First-principles data

crystal; space group; functional; remark; polycrystalline longitudinal elastic wave velocity vl [km s⁻¹]; polycrystalline shear wave velocity [km s⁻¹]; ΘD (elastic) [K]; experiment
cubic NaMoO3; Pm-3m; DFT-LDA; -; 8.634; 4.660; 690.4; -
cubic Ge4Te3Se; Pm-3m; SevenNet-0 (machine-learned potential); -; 4.293; 2.467; 274.7; -
NaCl-type LaAs; -; DFT (PBE); -; 4.460; 2.587; 276.1; -
cubic RuRhGa2; Fm-3m; PET-OMAD-S (machine-learned potential); -; 5.530; 2.963; 415.8; -
cubic Mg2Pb; Fm-3m; DFT (r2SCAN); -; 3.910; 2.379; 261.2; Debye temperature = 274 K
cubic Cs2RbBiH6; Fm-3m; PET-MAD-S 1.6 (machine-learned potential); -; 2.649; 1.533; 177.7; -
cubic Cs; Im-3m; PET-MAD-S 1.6 (machine-learned potential); -; 1.338; 0.793; 53.40; longitudinal speed of sound = 1090 m/s (bcc, 293 K), transverse speed of sound = 590 m/s (295 K), Debye temperature = 38 K (low-temperature value)
half-Heusler ScNiBi; -; CHGNet 0.3.0 (machine-learned potential); -; 3.576; 1.261; 155.9; -
NaCl-type InSe; -; PBE+D3(BJ); -; 3.426; 1.498; 172.5; InSe (hexagonal): Debye temperature = 190 K
Pd; Fm-3m; MEAM (force field); -; 4.673; 2.035; 279.3; longitudinal speed of sound = 4.57 km/s (ultrasonic), transverse speed of sound = 1.958 km/s (298 K, quasi-isotropic), Debye temperature = 270 K (resistivity, high-temperature value, from about a third of theta to theta)
cubic Li4NiF7; F-43m; SevenNet-0 (machine-learned potential); -; 4.988; 2.152; 311.1; -
rocksalt ScN; Fm-3m; PET-MAD-S 1.6 (machine-learned potential); -; 9.947; 6.266; 916.9; Debye temperature = 721 K
cubic SrCaMn2O6; Fm-3m; MACE-MPA-0 (machine-learned potential); not the ground state; 7.172; 4.264; 626.1; -
hexagonal NbN; P63mc; DFT (PBE); -; 6.575; 2.681; 381.9; NbN (hexagonal epsilon-NbN, P63/mmc): longitudinal speed of sound = 8.77 km/s (ceramic, 300 K, ultrasonic interferometry), transverse speed of sound = 4.91 km/s (ceramic, 300 K, ultrasonic interferometry), Debye temperature = 738 K (ceramic, 300 K, from elastic constants, ultrasonic interferometry)
cubic NaSrIn3P4; P-43m; MACE-MPA-0 (machine-learned potential); -; 4.017; 1.662; 183.6; -
cubic ReNiSb; F-43m; MACE-MPA-0 (machine-learned potential); -; 4.070; 1.472; 194.1; -